According to r2SCAN+D3(BJ), C₃H₆N₈ (space group P-1) (at a pressure of 3 GPa) has a volume of 7.5 A^3/atom. When C3H6N8 (P-1) at ambient pressure is measured, the volume is 8.57 Å³/atom (150 K, diffraction).

At the PET-OMAD-S (machine-learned potential) level, the Pd-Cu compound Pd₅Cu (space group Cmmm) shows a volume of 14.1 A^3/atom.

According to r2SCAN, Ba2Zn2Se3S (space group Pm) has a volume of 34.5 A^3/atom.

At the N12-SX level, the lithium scandium hafnium oxide LiScHf₂O₆ (space group R3) shows a volume of 11.8 A^3/atom.

At the r2SCAN level, palladium(II) selenide (PdSe) (space group P6₃/mmc) shows a volume of 18.4 A^3/atom. In the lab, PdSe (P42/mbc) shows a volume of 19.50 Å³/atom (153 K, diffraction).

According to SOGGA, the yttrium iron carbide Y₂FeC (space group Immm) (biaxial ε∥ = -0.5%, (001) plane) has a volume of 19.9 A^3/atom.

According to r2SCAN, the Ca-Rh-Zn compound Ca₂Rh₃Zn (space group R-3m) ([0001] axis strained uniaxially by -1%) has a volume of 17.6 A^3/atom.

At the r2SCAN level, the Pt-Rh-Ni-Al compound Pt₄Rh₂NiAl₇ (space group C2/m) shows a volume of 13.8 A^3/atom.

At the PBEsol level, the Mg-Sc-Pt compound Mg₂Sc₂Pt₃ (space group R-3m) (biaxial ε∥ = +3%, (0001) plane) shows a volume of 18.9 A^3/atom.

According to r2SCAN, RbLi2CrO4 (space group I-42m) (spins alternating (101) planes) has a volume of 13.2 A^3/atom.

At the PBEsol level, the Pt-Au-Ag-In compound PtAu₂AgIn₂ (space group R3m) (at a pressure of 1.5 GPa) shows a volume of 20.5 A^3/atom.

According to PBEsol, magnesium silicide (Mg₂Si) (space group Pnma) ([001] axis strained uniaxially by +1.6%) has a volume of 19.5 A^3/atom. Experimentally, unstrained Mg2Si (Fm-3m) has a volume of 21.22 Å³/atom (diffraction).